DFT results

Formula & Symmetry & System & Method & Remark & Result & experimental value \\
\hline
K (potassium) & Im$\bar{3}$m, No. 229 & - & PBE & - & atomic volume 71 Å³ per atom & volume 75.62 Å³/atom (diffraction) \\
Ga$_{4}$Br$_{7}$ & R$\bar{3}$m, No. 166 & - & HSE06@PBE & - & calculated min. direct gap 2.913 eV & - \\
HfMn$_{6}$Sn$_{6}$ & P6/mmm, No. 191 & - & r²SCAN & doubtful & atomic volume 19 Å³ per atom & - \\
Ca$_{3}$TiCAs$_{2}$ & P$\bar{6}$m2, No. 187 & 2 GPa & SevenNet-l3i5 (machine-learned potential) & not the ground state & atomic volume 22 Å³ per atom & - \\
Si2As3PO14 & P1 & -2% biaxial strain in the (001) plane & PBEsol & - & harmonic mean of the directional hole effective masses 2.472 m₀; strain energy 8.576 meV atom⁻¹; mean in-plane stress (negative in compression) -6.324 GPa & - \\
WO$_{3}$ (tungsten trioxide) & P4/nmm, No. 129 & - & r²SCAN & - & heat of formation -2.3 eV atom⁻¹ & WO3 (P21/c): formation enthalpy -201.45 kcal/mol (298 K, yellow form) \\
Mg$_{4}$CdNiO$_{6}$ & P2/m, No. 10 & - & PET-OMat-S (machine-learned potential) & - & modulus of rigidity (Hill average) 92.95 GPa; Young's modulus (Voigt–Reuss–Hill average) 230.0 GPa & - \\
InGa2AlO6 & Cm & +3% uniaxial strain along [010], other dimensions held & PBEsol & - & calculated min. direct gap 2.055 eV & - \\
Cu$_{2}$InAlO$_{4}$ & P2/m, No. 10 & - & r²SCAN & - & a-axis length 5.406 Å; b 3.059 Å; unit cell dimension c 5.989 Å; mass per unit volume 5.869 g/cc; average nearest-neighbor distance 1.891 Å; conventional-cell β 108.0 degrees & - \\
PbO (lead(II) oxide) & Fm$\bar{3}$m, No. 225 & - & r2SCAN+rVV10 & doubtful: it includes the strain energy of another functional's geometry & relative energy vs. the Pbcm polymorph 193.9 meV atom⁻¹ & - \\
RhAgCd$_{4}$ & I4/mmm, No. 139 & - & MACE-MPA-0 (machine-learned potential) & - & modulus of rigidity (Hill average) 29.27 GPa; Young's modulus (Voigt–Reuss–Hill average) 75.80 GPa; Voigt-Reuss-Hill Poisson ratio ν$_{VRH}$ 0.295; longitudinal wave velocity of the polycrystalline aggregate 3.569 km/s; transverse sound velocity v$_{t}$ of the polycrystalline aggregate 1.926 km/s; Debye temperature from elastic constants 224.5 K & - \\
LiAu$_{2}$ & P6/mmm, No. 191 & - & r²SCAN & - & lowest optical phonon frequency at Γ (imaginary shown as negative) -32.02 cm^-1 & - \\
AlNbCo6 & P4/mmm & - & SevenNet-l3i5 (machine-learned potential) & - & compression modulus 193 GPa & - \\
Ge3STe2 & I4/mmm & - & LDA & - & modulus of rigidity (Hill average) 44.32 GPa; Young's modulus (Voigt–Reuss–Hill average) 107.0 GPa; C11 119.0 GPa; C12 57.84 GPa; C13 7.97 GPa; C33 163.5 GPa & - \\
LaLuO$_{3}$ (lanthanum lutetium oxide) & P3m1, No. 156 & sheared by +6.75% between the [0001] and [1$\bar{1}$00] axes & PBE & doubtful & minimum first-shell distance around O 2.137 Å & - \\
Ge$_{5}$C$_{3}$ & Pmm2, No. 25 & - & GFN1-xTB (tight binding) & - & compression modulus 121 GPa & - \\